{"compound": "Co2Ni4Zn3", "space_group": "P2/m", "method": "r2SCAN", "volume [Å³ per atom]": 11}
{"compound": "Eu2BN2Cl", "space_group": "R-3m", "method": "r2SCAN", "energy of formation [eV per atom]": -1.7}
{"compound": "K3VO4·2H2O", "space_group": "I-42d", "method": "r2SCAN", "volume [Å³ per atom]": 14}
{"compound": "germanium grown at 610 °C under a hydrogen partial pressure of 10^0 bar with gallium and tin concentrations of 10^20.05 and 10^20 cm⁻³ respectively", "method": "r2SCAN", "log10 of the holes per cm³": 20.05, "acceptor level [eV]": 0.00847, "log10 of the compensating charge per cm³": 12.04}
{"compound": "orthorhombic GeS", "space_group": "Pnma", "system": "(100) surface", "method": "r2SCAN+rVV10", "ionization potential [eV]": 5.1, "lab value": "GeS (orthorhombic (GeS-type, Pnma)): ionisation energy = 5.7 eV (photoemission)"}
{"compound": "HfV2Ga4", "space_group": "I4/mmm", "system": "(101) facet", "method": "r2SCAN", "work function [eV]": 4.7}
{"compound": "RbICl", "space_group": "I4/mmm", "method": "HSE06", "calculated least direct gap [eV]": 2.94}
{"compound": "LaPd2Pb", "space_group": "Pmma", "method": "r2SCAN+rVV10", "volume [Å³ per atom]": 23}